{"formula": "rock salt scandium(III) nitride", "experimental value": "ScN (Fm-3m): highest zone-centre phonon 340.7 cm⁻¹ (film, spectroscopic ellipsometry)", "xc": "r²SCAN+rVV10", "remark": "without LO-TO splitting", "ω_max(Γ) [cm^-1]": 314}
{"formula": "Cu2HgSiSe4", "sg": "I-4", "xc": "MACE-MPA-0+D3(BJ) (machine-learned potential)", "remark": "without LO-TO splitting", "ω_max(Γ) [cm^-1]": 360}
{"formula": "wurtzite BAs", "sg": "P63mc", "experimental value": "BAs (zinc blende, F-43m): highest zone-centre phonon 697.7 cm⁻¹ (single crystal, Raman spectroscopy)", "xc": "DFT-PBEsol", "remark": "without LO-TO splitting", "ω_max(Γ) [cm^-1]": 701}
{"formula": "tetragonal LaOF", "sg": "P4/nmm", "case": "-1.2% uniaxial strain along [110]", "xc": "DFT-PBEsol", "remark": "without LO-TO splitting", "ω_max(Γ) [cm^-1]": 491}
{"formula": "InAlP2", "sg": "P-4m2", "xc": "DFT-PBEsol", "remark": "without LO-TO splitting", "ω_max(Γ) [cm^-1]": 413}
{"formula": "Ge2SSe", "case": "sheet, +1% biaxial strain in its plane", "xc": "DFT (LDA)", "remark": "without LO-TO splitting", "ω_max(Γ) [cm^-1]": 315}
{"formula": "B3 beryllium selenide", "case": "-1.2% uniaxial deformation along [111]", "experimental value": "BeSe (F-43m): highest zone-centre phonon 501 cm⁻¹ (film, Raman scattering)", "xc": "DFT-PBEsol", "remark": "without LO-TO splitting", "ω_max(Γ) [cm^-1]": 523}
{"formula": "HfNb6N7", "sg": "R-3m", "xc": "PET-OMat-S (machine-learned potential)", "remark": "without LO-TO splitting", "ω_max(Γ) [cm^-1]": 536}